Calculated properties

Within PET-OMAD-S (machine-learned potential), Pb2HgSnS4 in R-3m is found to have a frequency of the lowest Γ-point optical mode (negative values denote imaginary frequencies) of 38.39 1/cm.
MgCd3Te4 in Pmm2 was studied in PET-OMat-S (machine-learned potential), where its average volume per atom equals 35.9 Å^3/atom.
BaLa4Y4 in I4/mmm was studied in PBEsol, where its enthalpy of formation equals 0.08 eV/atom.
C28H18N2O2 in P21/c (external pressure of 1.5 GPa) was studied in optPBE-vdW, where its average volume per atom equals 8.8 Å^3/atom. When C28H18N2O2 (P21/c) at ambient pressure is measured, the volume is 9.75 Å³/atom (296 K, diffraction).
InSc4N5 in I4/m was studied in r2SCAN, where its harmonic mean of the directional hole effective masses equals 0.452 mₑ.
Within HSE06, Sc2HfO in P63/mmc is found to have a N(E) within ~0.2 eV of EF of 0.581 states/eV per atom.
Within r2SCAN, ScCu3O6 in Cmmm is found to have a maximum first-shell Cu–neighbour separation r_max of 2.006 Å.
SbSO in I4/mmm was studied in MS0, where its average volume per atom equals 17.5 Å^3/atom.